Calculated properties

According to EAM (force field), L12 PdAu3 (space group Pm-3m) has a compression modulus of 174 GPa. According to SevenNet-0 (machine-learned potential), AuAlSeTe (space group R3m) has a compression modulus of 45 GPa. At the GGA-PBE level, ILaS4Ti2 (space group P4/mmm) shows a compression modulus of 56 GPa. At the SevenNet-0 (machine-learned potential) level, Y2CoAl8 (space group P4/mmm) shows a compression modulus of 79 GPa. According to GGA-PBE, trigonal Se (space group P3121) has a compression modulus of 9 GPa. As measured, it has a bulk modulus of 8.3 GPa (298 K). At the MACE-MPA-0 (machine-learned potential) level, TiO2(B) (space group C2/m) shows a compression modulus of 167 GPa. In the lab, TiO2 (P42/mnm) shows a bulk modulus of 213 GPa (Hill average of measured elastic constants). According to MACE-MPA-0 (machine-learned potential), Pb2Se6SnZr (space group Cm) has a compression modulus of 14 GPa. According to PET-OMat-S (machine-learned potential), Ga2InN3 (space group P-3m1) has a compression modulus of 188 GPa. At the LDA level, rock-salt yttrium(III) nitride shows a compression modulus of 180 GPa. According to EAM (force field), Cu5Pt3 (space group P2/m) has a compression modulus of 166 GPa. At the GFN1-xTB (tight binding) level, AlAs4B4N (space group R3m) shows a compression modulus of 145 GPa. At the PET-OMAD-S (machine-learned potential) level, N7Ti4Zr3 (space group C2/m) shows a compression modulus of 248 GPa. At the GGA-PBEsol level, 2H-carborundum (space group P63mc) shows a compression modulus of 223 GPa. Experimentally, SiC (β (cubic), F-43m) has a bulk modulus of 224 GPa. At the Stillinger-Weber (force field) level, Hg3SSeTe (space group Imm2) shows a compression modulus of 51 GPa. According to GGA-PBE, CoCuIn3 (space group P3m1) has a compression modulus of 86 GPa. At the MACE-MPA-0 (machine-learned potential) level, Fe3GaO6 (space group R3) shows a compression modulus of 154 GPa. According to r²SCAN+D4, HgMgSe2 (space group P3m1) has a compression modulus of 51 GPa. According to PET-MAD-S 1.6 (machine-learned potential), NbRu11 (space group R32) has a compression modulus of 248 GPa. According to PET-OMat-S (machine-learned potential), CuHfP3Ti (space group Pmm2) has a compression modulus of 120 GPa. At the SevenNet-l3i5 (machine-learned potential) level, MoSi4TaTi2 (space group Pmm2) shows a compression modulus of 140 GPa. According to PET-OMat-S+D3(BJ) (machine-learned potential), SSe5Sn2Ti (space group P3m1) has a compression modulus of 35 GPa. According to MACE-MPA-0 (machine-learned potential), face-centered cubic scandium has a compression modulus of 49 GPa. Experiment gives Sc (hexagonal, P63/mmc) a bulk modulus of 56.6 GPa. At the PET-MAD-S 1.6 (machine-learned potential) level, GeLaPt2Si (space group Pmm2) shows a compression modulus of 121 GPa. According to SevenNet-0 (machine-learned potential), PbSrRu2O6 (space group Imm2) has a compression modulus of 150 GPa.